{"formula": "SnPb₃STeSe₂", "sg": "Pmm2", "xc": "r2SCAN meta-GGA", "unit-cell edge length a [Å]": 4.363, "b-axis lattice constant [Å]": 8.717, "c [Å]": 6.325, "D_calc [g cm⁻³]": 7.304, "average nearest-neighbor distance [Å]": 2.927, "distance from selenium to the closest atom in its first coordination shell [Å]": 2.995}
{"formula": "HgMoO₄", "sg": "C2/c", "case": "+1.2% biaxial strain in the (100) plane", "observed": "HgMoO4 (C2/c): a = 11.282, b = 6.055, c = 5.154 Å (structure determination, on the paper's own axes)", "xc": "r2SCAN meta-GGA", "remark": "doubtful: two programs disagree under PBEsol", "unit-cell edge length a [Å]": 11.20}
{"formula": "InAl7As5Sb3", "sg": "R3m", "xc": "r2SCAN meta-GGA", "unit-cell edge length a [Å]": 4.185, "c [Å]": 82.10, "D_calc [g cm⁻³]": 4.175, "average nearest-neighbor distance [Å]": 2.506}
{"formula": "Sc₂InN₃", "sg": "I4/mmm", "xc": "r2SCAN meta-GGA", "unit-cell edge length a [Å]": 3.223, "c [Å]": 13.75, "D_calc [g cm⁻³]": 5.738, "average nearest-neighbor distance [Å]": 2.237, "distance from scandium to the closest atom in its first coordination shell [Å]": 2.216, "first-shell Sc bond distance (max.) [Å]": 2.308}
{"formula": "NaMgBN2", "sg": "I-4m2", "case": "-1.5% uniaxial strain along [001]", "xc": "r2SCAN meta-GGA", "unit-cell edge length a [Å]": 4.103, "c [Å]": 8.718, "D_calc [g cm⁻³]": 1.949, "average nearest-neighbor distance [Å]": 1.690, "distance from boron to the closest atom in its first coordination shell [Å]": 1.339, "first-shell B bond distance (max.) [Å]": 1.339}
{"formula": "Cu₂ZnGeS₂Se₂", "sg": "Fmm2", "xc": "r2SCAN meta-GGA", "unit-cell edge length a [Å]": 7.619, "b-axis lattice constant [Å]": 7.724, "c [Å]": 10.92, "D_calc [g cm⁻³]": 5.036, "average nearest-neighbor distance [Å]": 2.312}
{"formula": "ScTiCu₄In₂", "sg": "P4/mmm", "xc": "r2SCAN meta-GGA", "unit-cell edge length a [Å]": 4.444, "c [Å]": 6.260, "D_calc [g cm⁻³]": 7.745, "average nearest-neighbor distance [Å]": 2.698}
{"formula": "3R-MoSe2", "sg": "R3m", "observed": "a = 3.292, c = 19.392 Å (3-layer polytype, powder); MoSe2 (P63/mmc): density 6.9 g/cm³", "xc": "r2SCAN+rVV10", "unit-cell edge length a [Å]": 3.308, "c [Å]": 19.60, "D_calc [g cm⁻³]": 6.808, "average nearest-neighbor distance [Å]": 2.528}
{"formula": "CdHe₂TiF₆", "sg": "Fm3̄m", "xc": "r2SCAN meta-GGA", "unit-cell edge length a [Å]": 8.177, "D_calc [g cm⁻³]": 3.429, "average nearest-neighbor distance [Å]": 2.110}
{"formula": "Sr₂CuO₃", "sg": "Immm", "case": "-1% uniaxial strain along [001]", "observed": "Sr2CuO3 (Immm): a = 3.496 Å (X-ray powder diffraction, on the paper's own axes)", "xc": "r2SCAN meta-GGA", "unit-cell edge length a [Å]": 3.519, "b-axis lattice constant [Å]": 3.943, "c [Å]": 12.46, "D_calc [g cm⁻³]": 5.509, "average nearest-neighbor distance [Å]": 2.116, "distance from copper to the closest atom in its first coordination shell [Å]": 1.924}
{"formula": "Ti₃SSe₅", "sg": "P3m1", "case": "at 2 GPa", "xc": "r2SCAN+D3(BJ)", "unit-cell edge length a [Å]": 3.480, "c [Å]": 17.40, "D_calc [g cm⁻³]": 5.189, "average nearest-neighbor distance [Å]": 2.503, "mean Ti-site bond distance (CN = 6) [Å]": 2.511}
{"formula": "Pd₄Ag", "sg": "C2/m", "xc": "r2SCAN meta-GGA", "unit-cell edge length a [Å]": 4.834, "b-axis lattice constant [Å]": 13.96, "c [Å]": 2.781, "D_calc [g cm⁻³]": 11.54, "average nearest-neighbor distance [Å]": 2.753, "mean bond length at the Pd site for 12-fold coordination [Å]": 2.787}
{"formula": "MgCN₂", "sg": "P6₃/mmc", "case": "-2.4% uniaxial strain along [1-100]", "xc": "HSE06 hybrid DFT", "unit-cell edge length a [Å]": 3.215, "c [Å]": 9.431, "D_calc [g cm⁻³]": 2.492, "average nearest-neighbor distance [Å]": 1.458, "distance from nitrogen to the closest atom in its first coordination shell [Å]": 1.221, "first-shell N bond distance (max.) [Å]": 1.221}
{"formula": "Mg3PtGa3Ge2", "sg": "P-62m", "xc": "r2SCAN meta-GGA", "unit-cell edge length a [Å]": 6.753, "c [Å]": 4.011, "D_calc [g cm⁻³]": 6.524, "average nearest-neighbor distance [Å]": 2.631}
{"formula": "TeS₂", "sg": "C2", "case": "+2.4% biaxial strain in the (100) plane", "xc": "r2SCAN+D3(BJ)", "remark": "doubtful: two programs disagree under rev-vdW-DF2", "unit-cell edge length a [Å]": 7.627, "b-axis lattice constant [Å]": 4.285}
{"formula": "cubic KZnF₃", "observed": "a = 4.06 Å (perovskite, cubic perovskite cell), density 4.024 g/cm³ (cubic perovskite, 295 K, X-ray density)", "xc": "r2SCAN meta-GGA", "unit-cell edge length a [Å]": 4.050, "D_calc [g cm⁻³]": 4.036, "average nearest-neighbor distance [Å]": 2.193, "distance from zinc to the closest atom in its first coordination shell [Å]": 2.025, "first-shell Zn bond distance (max.) [Å]": 2.025}